Calculated properties

Task: estimate the r2SCAN result for the AlBN2(11-20) surface (P3m1, #156) (8.6 Å thick).
Answer: calculated E_g (direct) 3.087 eV

Experiment gives Hg3Te2Br2 (I213) a band gap of 2.5 eV.
Q: What does PBE give for Hg3Te2Br2 (I213, #199)?
A: The calculated largest E_g near the Fermi energy is 1.878 eV and the calculated HOMO-LUMO gap is 1.878 eV.

Task: estimate the vdW-DF result for the B1 MgSe(110) surface (7.8 Å thick).
Answer: conduction band minimum below the vacuum level 3.9 eV

Q: What does LDA give for a neutral Ag-on-Y antisite (AgY) in YAu4Ag (F-43m, #216) (supercell of 24 atoms)?
A: The DOS within ~0.4 eV of E_F is 0.409 states/eV per atom.

Q: What does PBEsol give for the YTiGe(100) surface (P4/nmm, #129) (6.0 Å thick)?
A: The surface energy per unit area is 1.8 J/m².

Task: estimate the LDA result for Ge2ScGaTe5 (P3m1, #156) (remark: doubtful: the cell and its end members may not have kept one structure).
Answer: enthalpy of mixing ΔH_mix from the P-3m1 end members Ge2Ga2Te5 and Ge2Sc2Te5 -3.125 meV/atom

Q: What does BLYP give for a neutral Ge vacancy defect (VGe) in GeP3 (R-3m, #166) (supercell of 32 atoms)?
A: The DOS within ~0.4 eV of E_F is 0.211 states/eV per atom.

Q: What does rev-vdW-DF2 give for Sn replacing Sb (SnSb) (site 2 of 2) in GeSb2Se2Te2 (R3m, #160) (1 of 8 replaced)?
A: The ΔE_sub is -0.5 eV.

Task: estimate the HSE06@PBE result for a nanosheet of 3R-MoS2 (3 layers thick).
Answer: calculated band gap 1.6 eV

Task: estimate the vdW-DF-cx result for the (11-20) surface of TiNbCN (P3m1) (5.9 Å film) (remark: doubtful: it includes the strain energy of another functional's geometry).
Answer: surface energy per unit area 3.0 J/m²

Measurements on Ga3PO7 (R3m) find a volume of 10.98 Å³/atom (293 K, diffraction).
Q: What does SevenNet-0 (machine-learned potential) give for Ga3PO7 (R3m, #160)?
A: The cell volume per atom is 11 Å³/atom.

Task: estimate the PBEsol result for a neutral lattice vacancy (VAl) in Al (supercell of 27 atoms).
Answer: average outward displacement of the defect's nearest neighbors -0.034 Å and maximum host-atom displacement 0.034 Å

Q: What does r2SCAN give for the Pb2SnS2Se(11-20) surface (P3m1, #156) (8.5 Å thick)?
A: The conduction band minimum below the vacuum level is 3.3 eV.

Measurements on FeCl3 (R-3) find a = 6.06, c = 17.38 Å (BiI3 type, rhombohedral, hexagonal axes) and a density of 2.898 g/cm³ (298 K).
Q: What does rVV10 give for molysite (FeCl3) (R-3, #148) (remark: not the ground state)?
A: The lattice parameter a is 6.112 Å, the lattice parameter c is 17.21 Å, the ρ_calc is 2.902 g/cc, the average nearest-neighbor distance is 2.405 Å and the mean layer spacing is 5.737 Å.

Q: What does r2SCAN give for SrEuSi2Ge2 (Imm2) (remark: doubtful: it includes the strain energy of another functional's geometry)?
A: The enthalpy of mixing ΔH_mix from the I-4m2 end members SrEuGe4 and SrEuSi4 is 15.93 meV/atom.

Q: What does r2SCAN+rVV10 give for neutral interstitial Se (Se_{i}) in HfZr3SSe7 (P3m1, #156) (pure-element reservoirs, 36-atom supercell) (remark: doubtful: it includes the strain energy of another functional's geometry)?
A: The E_f is 1.8 eV.